DFT results

Q: What does MACE-MPA-0 (machine-learned potential) give for stannite SnZnCu2S4 ((100)-plane biaxial strain: +1.6%)?
A: The volume is 20.6 Å³/atom.
In the lab, unstrained SnZnCu2S4 (I-4) shows a volume of 20.02 Å³/atom (293 K, diffraction).

Q: What does PET-OMat-S (machine-learned potential) give for Mg2CeLa [Fm-3m] (-0.5% biaxial strain in the (001) plane)?
A: The volume is 29.8 Å³/atom.

Q: What does rev-vdW-DF2 give for orthorhombic Mo3TiS4Se4 [Pmm2, orthorhombic] ((010)-plane biaxial strain: +1%)?
A: The volume is 19.6 Å³/atom.

Task: estimate the PET-OMat-S (machine-learned potential) result for In2PSb [R-3m].
Answer: volume 25.1 Å³/atom

Task: estimate the rev-vdW-DF2 result for Sn4SeS3 [Pm].
Answer: volume 25.3 Å³/atom

Task: estimate the PBEsol result for FeMoPBi [P3m1].
Answer: volume 16.2 Å³/atom

Task: estimate the PET-OMat-S (machine-learned potential) result for hexagonal ordered Ge0.5Si0.5O2 [P6_3, hexagonal] (P = 6 GPa).
Answer: volume 15.1 Å³/atom

Q: What does PBEsol give for orthorhombic TlAgSe [Pnma, orthorhombic]?
A: The volume is 23.4 Å³/atom.
When TlAgSe (Pnma) is measured, the volume is 25.11 Å³/atom (diffraction).

Task: estimate the r2SCAN result for monoclinic ordered Ge1.5Si1.5N4 [Pm, monoclinic] ((001)-plane biaxial strain: +0.75%).
Answer: volume 11.5 Å³/atom

Q: What does PBEsol give for hexagonal Fe4MnV [P-6m2, hexagonal] ((0001)-plane biaxial strain: +3%) (remark: doubtful)?
A: The volume is 11.9 Å³/atom.

Task: estimate the Stillinger-Weber (force field) result for monoclinic ordered Cd0.5Zn0.5S [Cm, monoclinic].
Answer: volume 22.2 Å³/atom

Task: estimate the vdW-DF result for trigonal VZrS2Se2 [P-3m1, trigonal].
Answer: volume 24.1 Å³/atom

Q: What does PET-MAD-S 1.6 (machine-learned potential) give for rhombohedral Nb4ZrC2N3 [R3m, rhombohedral] ((0001)-plane biaxial strain: -0.8%)?
A: The volume is 11.3 Å³/atom.

Q: What does PBEsol give for tetragonal ZrTiBa2O6 [P4/mmm, tetragonal]?
A: The volume is 13.6 Å³/atom.

Task: estimate the Stillinger-Weber (force field) result for tetragonal ordered Cd0.5Hg0.5Se [P-4m2, tetragonal] (P = 2 GPa).
Answer: volume 26.9 Å³/atom

Q: What does PBEsol give for monoclinic VTaSe5 [P2/m, monoclinic]?
A: The volume is 26.9 Å³/atom.

Q: What does rev-vdW-DF2 give for CdZnO2 [P4/mmm]?
A: The volume is 12.3 Å³/atom.

Q: What does PET-OMat-S (machine-learned potential) give for Hf2ZrTiO8 [Cm] (-1.5% uniaxial strain along [001])?
A: The volume is 13.6 Å³/atom.

Q: What does PET-OMat-S+D3(BJ) (machine-learned potential) give for InF3 [P-3m1] (at 12 GPa)?
A: The volume is 12.0 Å³/atom.
Experiment gives InF3 (R-3c) at ambient pressure a volume of 15.19 Å³/atom (diffraction).

Q: What does MACE-MPA-0 (machine-learned potential) give for L1₁-ordered PtCu?
A: The volume is 14.0 Å³/atom.

Task: estimate the LAK result for YNbO4 [Cmmm] (at 12 GPa).
Answer: volume 12.8 Å³/atom
In the lab, YNbO4 (C2/c) at ambient pressure shows a volume of 12.22 Å³/atom (diffraction).

Task: estimate the LDA result for MoVS4 [P-6m2] (+0.5% biaxial strain in the (0001) plane).
Answer: volume 16.5 Å³/atom

Task: estimate the r2SCAN result for monoclinic AlInY6N8 [C2/m, monoclinic].
Answer: volume 13.6 Å³/atom

Task: estimate the PBE+U result for monoclinic Fe4SmLa3O12 [Pm, monoclinic].
Answer: volume 12.4 Å³/atom

Q: What does SevenNet-l3i5 (machine-learned potential) give for tetragonal TaBaPO2 [P4/mmm, tetragonal]?
A: The volume is 17.2 Å³/atom.

Task: estimate the EAM (force field) result for orthorhombic W2Ta [Fmmm, orthorhombic] (-1% strain applied along the [100] axis).
Answer: volume 16.4 Å³/atom

Task: estimate the SevenNet-l3i5 (machine-learned potential) result for trigonal GaInBi2O6 [P-3m1, trigonal].
Answer: volume 15.2 Å³/atom

Task: estimate the r²SCAN+SOC result for cubic Pb3SiGe4 [P-43m, cubic].
Answer: volume 28.8 Å³/atom

Task: estimate the r2SCAN result for cubic PbZnNi2 [Fm-3m, cubic].
Answer: volume 14.3 Å³/atom

Q: What does PBE give for tetragonal NbFeBa2O6 [P4/mmm, tetragonal] ((110)-plane biaxial strain: +0.8%)?
A: The volume is 14.1 Å³/atom.

Q: What does PBE give for rhombohedral BiTlSe2 [R-3m, rhombohedral]?
A: The volume is 30.8 Å³/atom.

Task: estimate the MACE-MPA-0 (machine-learned potential) result for monoclinic ZnSiO3 [C2/m, monoclinic].
Answer: volume 9.9 Å³/atom
Experimentally, ZnSiO3 (C2/c) has a volume of 11.05 Å³/atom (diffraction).